Calculated properties

compound & symmetry & case & method & remark & result & measured \\
\hline
FePd & R-3m & (10-10) surface, 5.5 Å film & MACE-MPA-0 (machine-learned potential) & - & surface formation energy 1.6 J/m² & - \\
Si & I-43m & Al substituting for Si (site 2 of 4), 1 in 46 & PBE & - & energy of substitution 1.4 eV & - \\
HfO4Ti & P2_1/m & N dopant on an O site (next to 1 Ti), 1/32 substitution & MACE-MPA-0+D3(BJ) (machine-learned potential) & - & energy of substitution 4.1 eV & - \\
MoSi6W2 & C222 & (001)-oriented surface, 19.8 Å thick & optB88-vdW & doubtful: it includes the strain energy of another functional's geometry & surface formation energy 2.1 J/m² & - \\
C6GeSn5 & P31m & - & PBEsol & - & theoretical Vickers hardness (H_v, empirical model) 14.72 GPa; speed of sound (longitudinal, polycrystalline) 6.359 km/s; v_t (polycrystal) 3.805 km/s; Debye temperature derived from elastic moduli 506.4 K & - \\
rock-salt ScN & Fm-3m & (001) surface, 9.0 Å film & optB88-vdW & - & E_vac − E_CBM 3.7 eV & - \\
GeSn & P-6m2 & (0001)-oriented surface, H-terminated 7.2 Å slab & PBE & - & z_max − z_min of the non-H nuclei in the slab 4.223 Å; minimum pair distance r_min (H atoms omitted) 2.503 Å & - \\
AsGa4PSb2 & P1 & neutral Ga antisite on the Sb site (site 1 of 2), 32-atom supercell, elemental reference states & WC & doubtful: it includes the strain energy of another functional's geometry & E_f 0.9 eV & - \\
Ge2O8SiSn & Immm & neutral O vacancy (next to 1 Ge, 1 Si and 1 Sn), cell size N_atoms = 36 & PBEsol & - & mean radial shift ⟨Δr⟩ of the defect's first neighbours (negative if inward) -0.073 Å; displacement d_max of the most displaced host atom 0.533 Å & - \\
Bi2GeTe4 & R-3m & neutral O interstitial, 28-atom supercell, elemental reference states & rev-vdW-DF2 & - & E_f -0.7 eV & - \\
Al2GaP4Sc & P4/mmm & (110)-oriented surface, 5.2 Å thick & r2SCAN & - & mean nearest-neighbor separation 2.450 Å; height difference between the highest and lowest nuclei in the film 2.871 Å; min. internuclear distance 2.399 Å & - \\
AlGaIn2P4 & Cm & neutral P antisite on the Ga site (site 1 of 2), 32-atom supercell, elemental reference states & LDA & doubtful: it includes the strain energy of another functional's geometry & E_f 2.4 eV & - \\
Nb2Ru9Ta & P4/mmm & neutral Nb vacancy, cell size N_atoms = 24 & revPBE & - & DOS within ~0.4 eV of E_F 1.232 states/eV per atom & - \\
TaPtS3Te & - & sheet & PBEsol & doubtful & DOS within ~0.4 eV of E_F 0.428 states/eV per atom & - \\
CsCl-type AlNi & - & (110)-oriented surface, 10.2 Å thick & r2SCAN & - & work function 4.9 eV & work function = 4.81 eV (CsCl structure (B2), (110) face, photoemission low-energy cutoff) \\
AlInN3Sc & P3m1 & Zr dopant on an In site, 1/4 substitution & LDA & - & unit-cell parameter a 3.085 Å; c 7.594 Å; ⟨d⟩ from the doped site to its 6 NNs 2.229 Å; volumetric strain based on volume per atom -0.353 % & - \\